Calculated properties

* cubic BaZrO3, initially P4mm: GGA-PBEsol softest optical mode frequency at q = 0 (negative if unstable) 88.59 cm⁻¹, one-third of the trace of the high-frequency dielectric tensor 4.934, static refractive index n(0) averaged over directions 2.221, birefringence (ne − no) 0.000; vs lab value: electronic permittivity 4
* Sb3 Sc1 Te6, 2D sheet: HSE calculated band gap Eg 1.15 eV
* trigonal C1 Hf1 N2 Ti2 in P3m1: GGA-PBE length of lattice vector a 3.109 angstrom, lattice parameter c 15.13 angstrom, mass density 8.238 g/cc, mean nearest-neighbor separation 2.175 angstrom
* monoclinic Cl8 Hf1 Sn1 in P2, -4.5% [100] uniaxial strain, lateral dimensions fixed: PBE+D3(BJ) elastic strain energy 8.701 meV atom⁻¹, stress along the uniaxial loading direction (positive for tension) -2.028 GPa
* hexagonal In1 Te1 in P6_3/mmc, same cell size and shape as InSe: PBE+D3(BJ) (remark: doubtful) C44 14.89 GPa, Poisson's ratio from the Hill-averaged bulk and shear moduli 0.359
* GaAl3N4 in P-4m2, -1.2% biaxial strain in the (110) plane: r²SCAN me* 0.38 m_0
* Cu2TeSe in P-6m2, -3% biaxial strain in the (0001) plane: MS2 mean atomic volume 17.8 Å³/atom
* In1 S1 Sb1 Te2, 2D sheet, same cell size and shape as BiSbSTe2: GGA-PBE (remark: doubtful) VBM depth below vacuum 6.20 eV
* trigonal Cd1 Hg1 Mg1 Se3 in P3m1, ε_biax = +0.8% in the (11-20) plane: r²SCAN me* 0.08 m_0
* tetragonal As1 Nb1 in I4_1md: r²SCAN softest optical mode frequency at q = 0 (negative if unstable) 148.1 cm⁻¹
* tetragonal Bi1 Cu1 O4 Sm1 in I4mm, under uniaxial strain of +2.4% in the [100] direction: GGA-PBE density of electronic states g(E) within roughly 0.2 eV on either side of the Fermi level 0.735 states/eV per atom, spin polarisation near the Fermi level 86.48 %, maximum atom-resolved spin moment 4.948 μ_B, elastic strain energy 3.150 meV atom⁻¹, stress along the uniaxial loading direction (positive for tension) 3.077 GPa
* rhombohedral La1 Lu1 O3 in R-3c: LDA (remark: doubtful) me* 0.66 m_0
* hexagonal Co6 Ge6 Ti1 in P6/mmm: GGA-PBE maximum atom-resolved spin moment 0.000 μ_B
* orthorhombic PdSi, (010) plane strained biaxially by +2.4%, remaining dimensions unchanged: r²SCAN density of electronic states g(E) within roughly 0.2 eV on either side of the Fermi level 0.252 states/eV per atom
* rocksalt NaI: GGA-PBEsol directional harmonic mean hole mass ⟨1/mh*⟩⁻¹ 0.730 m_0
* tetragonal Ba2 S3 in I4_1md: WC me* 0.64 m_0
* Ba2ZrSnO6 in P4/mmm, -3% uniaxial strain along [001], other dimensions held: rigid-ion Morse (force field) elastic strain energy 14.38 meV atom⁻¹, stress along the uniaxial loading direction (positive for tension) -11.28 GPa
* monoclinic O4 Si1 Sn1 in P2_1/c: HSE calculated band gap Eg 3.99 eV
* monoclinic LaTaO4 in P2_1/c, under uniaxial strain of -0.5% in the [010] direction: PET-OMAD-S (machine-learned potential) (remark: doubtful: it relaxed to a cell whose proportions differ from the given one's by over 8%) mean atomic volume 14.5 Å³/atom; vs lab value: unstrained LaTaO4 (P21/c): volume 13.59 Å³/atom (diffraction)
* vacancy-ordered double perovskite Rb2SnBr6 in Fm-3m, 2 GPa: GGA-PBEsol (remark: doubtful) one-third of the trace of the high-frequency dielectric tensor 4.125, static refractive index n(0) averaged over directions 2.031
* rhombohedral Al3 Co8 Zn2 in R3c: GGA-PBE mean atomic volume 12.0 Å³/atom
* BaSn3O4 in Cm: LDA calculated band gap Eg 0.78 eV
* rhombohedral Ag2 O6 Sn1 W1 in R-3: LAK calculated band gap Eg 2.49 eV
* ScIn2AlO6 in R3: SevenNet-l3i5 (machine-learned potential) mean atomic volume 11.7 Å³/atom